1. hexagonal FeInO3: r2SCAN+U+rVV10 largest atomic magnetic moment 3.83 μB, saturation magnetisation μ_0M_s 0.00 T, lowest energy among non-FM spin configurations, referenced to FM -194 meV per magnetic atom
2. Nd2CuTiO6 (P21/c): r²SCAN (remark: 4f moments left out) largest atomic magnetic moment 0.67 μB, saturation magnetisation μ_0M_s 0.00 T, lowest energy among non-FM spin configurations, referenced to FM -5 meV per magnetic atom
3. YMn3O5 (R-3m): r²SCAN largest atomic magnetic moment 3.93 μB, saturation magnetisation μ_0M_s 0.00 T
4. FePt3 (I4/mmm): r²SCAN largest atomic magnetic moment 3.48 μB, saturation magnetisation μ_0M_s 0.85 T, absolute spin polarisation at the Fermi level 25 %, lowest energy among non-FM spin configurations, referenced to FM 91 meV per magnetic atom [experiment: Fe0.25Pt0.75 (alloy, Fm-3m): saturation moment per atom 0.94 μB (4.2 K, magnetization); FePt3 (Cu3Au type, Pm-3m): ordered moment 3.3 μB (for Fe, 0 K, saturation moment)]
5. Cr5AlC4 (P63/mmc): GGA-PBEsol largest atomic magnetic moment 1.09 μB, saturation magnetisation μ_0M_s 0.24 T, absolute spin polarisation at the Fermi level 26 %
6. MnFeF5 (C2/c): r2SCAN+U largest atomic magnetic moment 4.13 μB, lowest energy among non-FM spin configurations, referenced to FM -83.1 meV per magnetic atom
7. CrSnSeO4 (P-1): r2SCAN+U+rVV10 largest atomic magnetic moment 2.37 μB, saturation magnetisation μ_0M_s 0.00 T, lowest energy among non-FM spin configurations, referenced to FM -65 meV per magnetic atom
8. Cs3CoFe3O8 (Cc): HSE largest atomic magnetic moment 3.70 μB, saturation magnetisation μ_0M_s 0.00 T, lowest energy among non-FM spin configurations, referenced to FM -484 meV per magnetic atom